SevenNet-l3i5 (machine-learned potential) run on barium copper sulfide (Ba₂CuS₃) (P-6) finished: volume per atom = 35.5 A^3/atom
r2SCAN meta-GGA run on Hf3CN2 (C2/m) finished: volume per atom = 11.8 A^3/atom
PET-MAD-S 1.6 (machine-learned potential) run on GeSi2O6 (C222), -1.5% biaxial strain in the (001) plane finished: volume per atom = 14.3 A^3/atom
SevenNet-0 (machine-learned potential) run on barium zirconium tin oxide (Ba₃ZrSn₂O₉) (Cmmm) finished: volume per atom = 14.9 A^3/atom
PET-OMat-S (machine-learned potential) run on Ba2YInSe5 (Cmc21), +1.5% biaxial strain in the (001) plane finished: volume per atom = 31.5 A^3/atom [experiment: unstrained Ba2YInSe5 (Cmc21): volume = 29.37 Å³/atom (153 K, diffraction)]
DFT (PBE) run on B2 ScRu (Pm-3m) finished: volume per atom = 16.5 A^3/atom [experiment: volume = 16.43 Å³/atom (diffraction)]
r2SCAN meta-GGA run on ordered GaP₀.₅As₀.₅ (Pmn2₁) finished: volume per atom = 21.5 A^3/atom
MACE-MPA-0 (machine-learned potential) run on yttrium vanadium arsenide (YVAs₂) (P4/mmm), (001) plane strained biaxially by +1.5% finished: volume per atom = 21.6 A^3/atom
rVV10 run on tetradymite-type Sb₂SeTe₂ finished: volume per atom = 32.1 A^3/atom [experiment: volume = 30.32 Å³/atom (302 K, diffraction)]
DFT (PBE) run on TaReMo2P4 (Pmm2) finished: volume per atom = 14.8 A^3/atom
MACE-MPA-0 (machine-learned potential) run on aluminum indium gallium oxide (Al₂InGaO₆) (P-3m1), (0001) plane strained biaxially by +0.8% finished: volume per atom = 10.6 A^3/atom
DFT (PBE) run on tungsten iron boride (WFe₂B₃) (Cmcm) finished: volume per atom = 8.8 A^3/atom
SevenNet-0 (machine-learned potential) run on La2MoN2O2 (P-6m2), at 3 GPa (remark: doubtful: it relaxed to a cell whose proportions differ from the given one's by over 8%) finished: volume per atom = 16.2 A^3/atom
MACE-MPA-0 (machine-learned potential) run on calcium lanthanum aluminum oxide (CaLaAlO₄) (I4mm), (110) plane strained biaxially by +3% finished: volume per atom = 12.8 A^3/atom
PET-OMat-S (machine-learned potential) run on Ga₃PAs₂ (P3m1), pressure: 4 GPa finished: volume per atom = 21.6 A^3/atom
PET-MAD-S 1.6+D3(BJ) (machine-learned potential) run on chalcopyrite CuGaSe2 (I-42d) finished: volume per atom = 21.5 A^3/atom [experiment: volume = 21.76 Å³/atom (293 K, diffraction)]
PET-OMAD-S (machine-learned potential) run on Ge3Sn (P-4m2) finished: volume per atom = 25.6 A^3/atom
DFT (PBE) run on Co₃Pd₃GeSi₂ (P-6), collinear AFM, moments changing sign from one (0001) plane to the next finished: volume per atom = 13.0 A^3/atom
rev-vdW-DF2 run on PbC2O4 (P-1) finished: volume per atom = 13.2 A^3/atom
MACE-MPA-0 (machine-learned potential) run on Ir-Co compound IrCo₅ (Cmmm), -1% axial strain in the [100] direction finished: volume per atom = 11.6 A^3/atom
DFT (PBE) run on SrSeO₃ (strontium selenite) (P2₁/m) finished: volume per atom = 16.1 A^3/atom [experiment: volume = 15.29 Å³/atom (295 K, diffraction)]
SevenNet-l3i5+D3(BJ) (machine-learned potential) run on Ga5As2Sb3 (R3m), -1% biaxial strain in the (0001) plane finished: volume per atom = 25.5 A^3/atom
PBE+D3(BJ) run on AuScH₂F₂ (R3m) finished: volume per atom = 13.5 A^3/atom
PET-OMat-S (machine-learned potential) run on lithium chromium telluride (Li₂CrTe₂) (P-4m2) finished: volume per atom = 26.6 A^3/atom
DFT (PBEsol) run on calcium lead titanium oxide (CaPbTi₂O₆) (P4/mmm), pressure: 2 GPa finished: volume per atom = 11.6 A^3/atom
DFT-LDA run on L12 GaPt₃ finished: volume per atom = 14.5 A^3/atom [experiment: GaPt3 (P4/mbm): volume = 14.76 Å³/atom (diffraction)]
DFT (PBE) run on Zr2PtNiSi4 (Pm), +2% biaxial strain in the (001) plane finished: volume per atom = 15.6 A^3/atom
CHGNet 0.3.0 (machine-learned potential) run on Cu2As2O7 (C2/m) (remark: not the ground state) finished: volume per atom = 13.3 A^3/atom [experiment: Cu2As2O7 (C2/c): volume = 12.40 Å³/atom (293 K, diffraction)]
GFN1-xTB (tight binding) run on ordered Al₀.₅Ga₁.₅O₃ (R3), (0001) plane strained biaxially by -2% finished: volume per atom = 10.1 A^3/atom
PBEsol+D3 run on Cd2AsI (R3m) finished: volume per atom = 31.2 A^3/atom
PET-OMAD-S (machine-learned potential) run on yttrium thallium zinc phosphide (Y₃TlZnP₄) (P-43m), pressure: 1 GPa finished: volume per atom = 28.3 A^3/atom
rigid-ion Morse (force field) run on ordered Mg₀.₅Zn₀.₅O (Cm), (010) plane strained biaxially by +2% finished: volume per atom = 12.0 A^3/atom